Simulation summary

w-BN
functional: PBE
average high-frequency dielectric constant: 4.585
static refractive index n(0) averaged over directions: 2.141
ne − no: 0.037
measured: BN (F-43m): refractive index = 2.1 (300 K, infrared); BN (hexagonal layered (hBN), P63/mmc): size of the birefringence = 0.9 (single crystal, at 250 nm, optically negative, imaging spectroscopic ellipsometry); BN (zincblende, F-43m): electronic permittivity = 4.5

CdZn₅S₄Se₂ (space group P3m1), uniaxial strain ∥ [11̄00]: +1.6%
functional: MS2
electron effective mass: 0.16 m_0

ScNi2Se3F (space group P-6m2)
functional: PBEsol
atomic volume: 15.2 A^3/atom

TiCo2Ta (space group P4/mmm), +1.2% shear strain between [001] and [110]
functional: SevenNet-0 (machine-learned potential)
remark: doubtful: it relaxed to a cell whose proportions differ from the given one's by over 8%
E_strained − E_unstrained: 0.257 meV/atom
shearing stress (τ): 0.493 GPa

Cd₆PAs₃ (space group R3̄m)
functional: SevenNet-0 (machine-learned potential)
atomic volume: 26.5 A^3/atom

BaMnSb₂ (space group I4/mmm), P = 3 GPa
functional: SevenNet-0 (machine-learned potential)
atomic volume: 28.8 A^3/atom
measured: BaMnSb2 (I4/mmm) at ambient pressure: volume = 31.22 Å³/atom (diffraction)

NbN (space group Fm3̄m)
functional: r2SCAN
bulk modulus B0: 324 GPa
measured: bulk modulus = 319 GPa (on a polycrystal)

Pb₂TiSnO₆ (space group I4mm), +1.6% (001) biaxial strain
functional: PBEsol
theoretical band gap Eg: 2.38 eV

PrErFeSi₂ (space group C2/m)
functional: PBE
atomic volume: 20.0 A^3/atom

AuBr (space group P6₃mc)
functional: PBE+D3(BJ)
heat of formation: 0.07 eV/atom
measured: AuBr (phase not stated): formation enthalpy = -14 kJ/mol (298 K)

rock-salt SnSe (space group Fm-3m), -2.4% biaxial strain in the (110) plane
functional: rSCAN
atomic volume: 26.3 A^3/atom
measured: unstrained SnSe (Fm-3m): volume = 27.27 Å³/atom (diffraction)

RhCuAl₃ (space group P3̄m1)
functional: PBEsol
D(E) averaged from about 0.2 eV below to about 0.2 eV above EF: 0.265 states/eV per atom

ZrSSe (space group P3m1)
functional: PET-OMat-S+D3(BJ) (machine-learned potential)
G_VRH: 27.12 GPa
modulus of elasticity (Hill average): 66.71 GPa
elastic modulus C11: 123.2 GPa
elastic modulus C12: 30.32 GPa
elastic modulus C13: 13.75 GPa
elastic modulus C33: 49.53 GPa

anatase TiO₂
functional: LDA
theoretical Eg^dir: 2.319 eV
measured: smallest direct gap = 3.98 eV (anatase, experiment quoted from earlier work)

Al₂SiO₅ (space group C2/c)
functional: SCAN
theoretical Eg^dir: 6.844 eV
measured: Al2SiO5 (Pnma): band gap = 9.1 eV (single crystal, XPS valence edge plus core-level electron energy loss onset)

Rb₂PbSnF₆ (space group P4/mmm)
functional: mBJ
reciprocal of the direction-averaged inverse hole effective mass: 0.366 m_0

TaNbN₂ (space group Pmm2), Pmm2-ordered, unlike-pair fraction 33%
functional: r2SCAN
D(E) averaged from about 0.4 eV below to about 0.4 eV above EF: 0.064 states/eV per atom

Mo₂RuCuAl₈ (space group Pmm2), -2% (001) biaxial strain
functional: PBE
theoretical band gap Eg: 0.00 eV

InGaPSb (space group P3m1)
functional: RPBE
heat of formation: -0.08 eV/atom

SbGaP2 (space group P-4m2)
functional: PBEsol+D3
theoretical band gap Eg: 0.00 eV

hexagonal La2O3 (space group P-3m1), +2% uniaxial strain along [0001], other dimensions held
functional: PBE+D3(BJ)
E_strained − E_unstrained: 2.728 meV/atom
uniaxial tensile stress (negative in compression): 2.553 GPa

SnSiO4 (space group Cmmm), +3% biaxial strain in the (001) plane
functional: rigid-ion Morse (force field)
remark: without LO-TO splitting
highest Γ-point phonon frequency: 878 1/cm

fluorite-type PtAl₂ (space group Fm3̄m), -1% (001) biaxial strain
functional: PET-OMAD-S (machine-learned potential)
remark: without LO-TO splitting
highest Γ-point phonon frequency: 306 1/cm

NbMoN₂ (space group P3m1)
functional: PBEsol
D(E) averaged from about 0.2 eV below to about 0.2 eV above EF: 0.608 states/eV per atom